Calculated properties

PET-OMAD-S (machine-learned potential) gives tetragonal TaPd6Sb in P4/mmm, #123 a c44 of 84.20 GPa, a Poisson's ratio νH in the Hill approximation of 0.357, an isotropic aggregate VP of 4.535 km/s, a polycrystalline transverse sound velocity of 2.138 km/s and a θD from the mean sound velocity of 287.6 K. r²SCAN gives rock-salt zirconium nitride (+1.6% (110) biaxial strain) an EPC constant λ of 0.890 and an electron mean free path λ (300 K) of 4.381 nm. In experiments on unstrained ZrN (Fm-3m), the electron–phonon coupling constant is 0.67. HSE06 gives rhombohedral Ti2CO in R3m, #160 a c33 of 560.6 GPa, a c44 of 110.6 GPa, a Poisson's ratio νH in the Hill approximation of 0.237, an isotropic aggregate VP of 9.374 km/s, a polycrystalline transverse sound velocity of 5.500 km/s and a θD from the mean sound velocity of 845.6 K. HSE06 gives TaZnSi2 in P4/mmm (on the lattice of TaZnAl2) a D(E) averaged from about 0.2 eV below to about 0.2 eV above EF of 0.511 states/eV per atom. r2SCAN+D3(BJ)-ATM predicts that rhombohedral CdCN2 (cadmium cyanamide) in R-3m, #166 (-0.5% (0001) biaxial strain) (remark: without LO-TO splitting) has a maximum zone-center phonon frequency (no LO-TO splitting) of 2054 1/cm. LDA predicts that K2InLiTeSe in I212121 has an atomic volume of 29.4 Å3/atom. PET-MAD-S 1.6 (machine-learned potential) gives orthorhombic GaAlPN in Pmm2, #25 an isotropic shear modulus μ (Hill approximation) of 71.10 GPa, an E_Hill of 179.0 GPa, a Poisson's ratio νH in the Hill approximation of 0.259, a Vickers hardness HV from an empirical formula of 10.74 GPa, an isotropic aggregate VP of 7.483 km/s and a polycrystalline transverse sound velocity of 4.271 km/s. r²SCAN predicts that rhombohedral NaRuF6 in R-3, #148 (-0.5% (0001) biaxial strain) (remark: without LO-TO splitting) has a maximum zone-center phonon frequency (no LO-TO splitting) of 660 1/cm. r²SCAN gives ZnSb2 in Immm an atomic volume of 24.7 Å3/atom. SevenNet-0 (machine-learned potential) gives cubic Eu3InO in Pm-3m, #221 (remark: without LO-TO splitting) a maximum zone-center phonon frequency (no LO-TO splitting) of 108 1/cm. HSE06 gives monoclinic WAs2 (tungsten diarsenide) in C2/m, #12 (under biaxial strain of +2.4% in the (010) plane, other dimensions fixed) a D(E) averaged from about 0.2 eV below to about 0.2 eV above EF of 0.250 states/eV per atom, a strain energy per atom of 25.41 meV/atom and an average of the two in-plane principal stresses (tension taken as positive) of 9.492 GPa. r²SCAN gives tetragonal ordered Sn0.5Ge3.5C in I-4m2, #119 (-1% (100) biaxial strain) (remark: without LO-TO splitting) a maximum zone-center phonon frequency (no LO-TO splitting) of 513 1/cm. HSE03 predicts that hexagonal IrAl2 in P-62m, #189 has an atomic volume of 14.4 Å3/atom. r2SCAN50 predicts that hexagonal Cs2AgAuTe2 in P-6m2, #187 (uniaxially strained by -1% along [0001]) has a calculated band gap of 2.66 eV. PBEsol predicts that Cs2AgBiCl6 double perovskite in Fm-3m (-1.6% biaxial strain in the (001) plane) has an atomic volume of 29.9 Å3/atom. Experimentally, unstrained Cs2AgBiCl6 (Fm-3m) has a volume of 31.43 Å³/atom (293 K, diffraction). HSE06 gives FeB-type HfSi in Pnma (remark: doubtful: it includes the strain energy of another functional's geometry) an E_f of -0.88 eV atom⁻¹. Measurements on it find a formation enthalpy of -34 kcal/mol, or -0.737 eV/atom (298 K, listed as formation energy).